DFT results

| crystal | symmetry | functional | remark | result | lab value |
|---|---|---|---|---|---|
| Sr3TaAs3O | Pnma, no. 62 | HSE06 | - | calculated Eg^dir 1.89 eV; calculated band gap with SOC 1.83 eV | - |
| ordered Sr0.5Ca0.5CO3 | Pmc21, no. 26 | HSE06 | - | calculated Eg^dir 6.85 eV | - |
| LiSi3CN3 | Cmc21, no. 36 | HSE06 | - | calculated Eg^dir 5.22 eV; calculated density 3.13 g/cc; energy relative to the most stable decomposition products 80 meV per atom | - |
| PbB2O4 (lead metaborate) | Pccn, no. 56 | HSE06 | - | calculated Eg^dir 5.06 eV; calculated band gap with SOC 4.40 eV | - |
| KMoTe2 | P-1, no. 2 | HSE06 | - | calculated Eg^dir 1.16 eV | - |
| Bi2MgO6 (magnesium bismuthate) | Pnma, no. 62 | HSE06 | - | calculated Eg^dir 1.77 eV | Bi2MgO6 (P42/mnm): optical gap = 1.8 eV (at an unstated temperature, on a degenerate n-type polycrystal) |
| RbBa2Ca2H9 | R-3m | HSE06 | - | calculated Eg^dir 4.26 eV | - |
| CdCO2I2 | P-1 | r2SCAN+rVV10 | - | calculated Eg^dir 2.90 eV | - |
| MoSi2N4 | P63/mmc, no. 194 | HSE06 | - | calculated Eg^dir 2.60 eV; calculated band gap with SOC 2.24 eV | MoSi2N4 (P-6m2): band gap = 1.94 eV (film, 2D layer grown by CVD) |
| Tl2GeO3 | P63/mmc, no. 194 | HSEsol | - | calculated Eg^dir 2.20 eV; calculated band gap with SOC 2.04 eV; calculated density 7.25 g/cc; energy relative to the most stable decomposition products 51 meV per atom | - |
| Hf5CO8 | P-3m1, no. 164 | r2SCAN | - | calculated Eg^dir 2.32 eV | - |
| MgHfGe3O9 | R-3, no. 148 | r2SCANh | - | calculated Eg^dir 5.97 eV; calculated density 6.68 g/cc; energy relative to the most stable decomposition products 28 meV per atom | - |
| KB4CN3 | P-6m2, no. 187 | HSE06 | - | calculated Eg^dir 2.01 eV | - |
| NaHgZn2InTe5 | P212121, no. 19 | HSE06 | - | calculated Eg^dir 1.41 eV | - |
| K3Er2IrS6 | C2/m, no. 12 | HSE06 | 4f levels left out | calculated Eg^dir 2.98 eV; calculated band gap with SOC 2.92 eV | - |
| CsAuTe | R-3, no. 148 | HSE06 | - | calculated Eg^dir 2.76 eV; calculated band gap with SOC 2.33 eV | - |
| AuAlF8 | C2/m | HSE06 | - | calculated Eg^dir 3.61 eV | - |
| SrCaGe | Pnma, no. 62 | HSE06 | - | calculated Eg^dir 0.86 eV; calculated band gap with SOC 0.84 eV | - |
| AcP (actinium phosphide) | P63/mmc, no. 194 | HSE06 | - | calculated Eg^dir 0.77 eV; calculated density 6.77 g/cc | - |
| HgInGaSnP4 | I-4, no. 82 | r2SCAN+rVV10 | - | calculated Eg^dir 0.82 eV | - |
| Zn3Ga8O3N8HF | Pmn21, no. 31 | HSE06+D3 | - | calculated Eg^dir 2.48 eV; calculated band gap with SOC 2.48 eV; calculated density 5.83 g/cc; energy relative to the most stable decomposition products 18 meV per atom | - |
| Ga3AsS3 | Pmn21, no. 31 | HSE06 | - | calculated Eg^dir 2.00 eV; calculated band gap with SOC 1.99 eV | - |
| Fe2VAl | Fm-3m, no. 225 | HSE06 | - | calculated Eg^dir 1.37 eV | - |
| Ba2O(O2) | Pbcn, no. 60 | HSE06 | - | calculated Eg^dir 4.03 eV | - |